NiAs-type RhTe by DFT-PBE -> N(E) within ~0.2 eV of EF 0.670 states/eV per atom, mean Fermi speed 4.960 10⁵ m/s
anatase (TiO2), 4.5 GPa by PET-OMAD-S (machine-learned potential) (remark: without LO-TO splitting) -> top zone-centre optical mode 630 1/cm [measured: TiO2 (anatase, I41/amd) at ambient pressure: highest zone-centre phonon = 639 cm⁻¹ (powder, Raman)]
rock-salt SnAs, +2% [001] uniaxial strain by DFT-PBEsol -> D_calc 6.801 g/cm³, mean nearest-neighbour distance 2.849 angstrom, shortest Sn–X distance (X in the first shell) 2.849 angstrom, longest Sn–neighbour distance in the first coordination sphere 2.913 angstrom, average transverse strain -0.261 %
TiIr2W (space group P4/mmm) by DFT-PBEsol -> N(E) within ~0.2 eV of EF 0.827 states/eV per atom, mean Fermi speed 4.206 10⁵ m/s, GH 125.6 GPa, aggregate Young's modulus Y (VRH) 330.1 GPa, single-crystal elastic constant C11 534.1 GPa, single-crystal elastic constant C12 143.4 GPa
TiSiC2 (space group P3m1), +0.75% uniaxial strain along [11-20] by DFT-PBEsol -> hole effective mass (harmonic mean over directions) 0.327 m₀, GH 77.59 GPa, aggregate Young's modulus Y (VRH) 202.9 GPa, strain-induced change in total energy 0.464 meV per atom, uniaxial normal stress (compression negative) 1.761 GPa
TiSi2C3 (space group I-4m2), +2% equibiaxial strain in (001) by DFT-PBEsol -> hole effective mass (harmonic mean over directions) 0.745 m₀, GH 87.77 GPa, aggregate Young's modulus Y (VRH) 227.0 GPa, single-crystal elastic constant C11 370.2 GPa, single-crystal elastic constant C12 48.70 GPa
Al3NiRhRu (space group P4mm) by PET-OMAD-S (machine-learned potential) -> single-crystal elastic constant C44 109.3 GPa, Poisson's ratio νH in the Hill approximation 0.267, longitudinal sound speed in the polycrystalline material 6.500 km/s, S-wave velocity of the polycrystalline material 3.666 km/s, Debye temperature ΘD from the average sound velocity 520.6 K
Ti (space group P6/mmm), +1% [1-100] uniaxial strain by DFT-PBEsol -> N(E) within ~0.2 eV of EF 0.951 states/eV per atom, mean Fermi speed 2.249 10⁵ m/s, direction-averaged Drude plasma frequency 3.145 eV, ⟨ρλ⟩ (orientational average) 14.71 10⁻¹⁶ Ω m², strain-induced change in total energy 0.835 meV per atom, uniaxial normal stress (compression negative) 1.634 GPa [measured: unstrained Ti (P63/mmc): plasma energy = 2.52 eV (Drude fit by eye to infrared optical constants)]
AlB2-type NbB2 (space group P6/mmm) by DFT-PBEsol -> Debye temperature ΘD from the average sound velocity 880.5 K [measured: Debye temperature = 617 K (calorimetric, low temperature, acoustic modes only convention, low-temperature heat capacity)]
W3Nb (space group P4/mmm) by DFT (r2SCAN) (remark: without LO-TO splitting) -> top zone-centre optical mode 263 1/cm
PtZrGe (space group F-43m), -3% [110] uniaxial strain by DFT-PBEsol -> volume per atom 19.0 Å^3/atom [measured: unstrained PtZrGe (Pnma): volume = 16.91 Å³/atom (295 K, diffraction)]
In2AlSb3 (space group I-4m2) by DFT-PBEsol -> min. optical phonon freq. at Γ (imag. as negative) 35.93 1/cm, average lattice thermal conductivity at 300 K 9.732 W m-1 K-1, phonon thermal conductivity κph in the plane normal to c at 300 K 11.25 W m-1 K-1, average κL at 300 K (isotopically pure) 9.787 W m-1 K-1
K4Cl3F (space group Pm-3m) by HSE06@PBE -> calculated energy band gap 6.80 eV
GaP, +1.6% equibiaxial strain in (001) by PET-OMAD-S (machine-learned potential) -> volume per atom 20.4 Å^3/atom [measured: unstrained GaP (F-43m): volume = 20.24 Å³/atom (diffraction)]
B3N2P (space group Imm2) by DFT (r2SCAN) -> volume per atom 7.7 Å^3/atom
C15 Ni2Hf (space group Fd-3m) by DFT (r2SCAN) -> N(E) within ~0.2 eV of EF 0.562 states/eV per atom